Calculated properties

crystal	symmetry	functional	volume [Å³ per atom]	measured
Rb₃SeS₂	P-62m	r2SCAN+rVV10	35.3	-
Ga2SiO5	P-1	DFT (r2SCAN)	10.0	-
Th3SiBi2	Fddd	r2SCAN+rVV10	31.6	-
Sc2Te3	R-3c	DFT (r2SCAN)	30.5	Sc2Te3 (Fddd): volume 29.41 Å³/atom (298 K, diffraction)